First-principles data

formula  symmetry  case  theory  remark  result  experiment
hexagonal AgGaSc  P6̄m2, No. 187  -  DFT-PBEsol  -  lowest optical phonon frequency at Γ (imaginary shown as negative) 93.25 cm^-1  -
Si3C  P63mc  -  DFT (LDA)  -  average DOS within approximately ±0.2 eV of the Fermi level 0.185 states/eV per atom  -
Ca3Al4Cd2  P-62m  -  DFT-PBEsol  -  K_0 50 GPa  -
trigonal BaLa₂Se₃  P3̄m1, No. 164  strained +2.4% in shear between [112̄0] and [0001]  TASK  -  average DOS within approximately ±0.2 eV of the Fermi level 0.406 states/eV per atom  -
Nb2PtPd  I4/mmm  -  PET-OMat-S (machine-learned potential)  without LO-TO splitting  highest Γ-point phonon frequency 228 cm^-1  -
triclinic CaGe₂O₅  -  biaxially strained by +1% in the (100) plane  hybrid DFT (HSE06)  -  computed VBM–CBM gap 4.43 eV  -
YTi2Ru3  P4/mmm  -  PET-OMat-S (machine-learned potential)  -  elastic stiffness c44 57.82 GPa; Poisson's ratio (Hill) 0.313; polycrystalline longitudinal sound velocity 5.553 km/s; isotropic aggregate V_S 2.894 km/s; Debye temperature Θ_D from the average sound velocity 380.8 K  -
tetragonal Fe₂NScW  P4/mmm, No. 123  -  optB88-vdW  doubtful: it includes the strain energy of another functional's geometry  ΔE_f -0.22 eV atom⁻¹  -
monoclinic Cu₂MgSSe₃Sn  Cm, No. 8  -  hybrid DFT (HSE06)  -  ΔE_f -0.68 eV atom⁻¹  -
tetragonal LaVO4  I41/amd  -  DFT (r2SCAN)  -  unit-cell parameter a 7.462 Å; c lattice constant 6.549 Å; ρ 4.623 g/cc; mean nearest-neighbour distance 1.841 Å; average bond length from V to its 4 closest atoms 1.716 Å  a = 7.457, c = 6.548 Å (powder)
C11b Cr2Al  I4/mmm  -1% uniaxial strain along [100]  HSE12  -  lowest optical phonon frequency at Γ (imaginary shown as negative) 279.7 cm^-1  -
Rb2TeCl4I2  I4/mmm  at 4.5 GPa  r2SCAN+D3(BJ)-ATM  -  computed smallest valence-to-conduction band gap at the same k-point 2.146 eV  -
tetragonal Cu₄Ti₃  I4/mmm, No. 139  biaxially strained by -1% in the (001) plane  PBEsol+DMFT  -  max. long-lived d moment (PM state) 0.381 μ_B; maximum short-time (τ = 0) d-shell moment 1.700 μ_B; quasiparticle mass enhancement factor m*/m_b 1.325  -
hexagonal AlAsC₂Ta₄  P6̄m2, No. 187  -  DFT (LDA)  -  average DOS within approximately ±0.2 eV of the Fermi level 0.340 states/eV per atom  -
Fr2TlGaCl6  Fm-3m  -  PBEsol+SOC  -  K_0 23 GPa  -
monoclinic AlTa  P2₁/m, No. 11  -  DFT (LDA)  -  average DOS within approximately ±0.2 eV of the Fermi level 0.494 states/eV per atom; average Fermi velocity 4.280 10⁵ m/s  -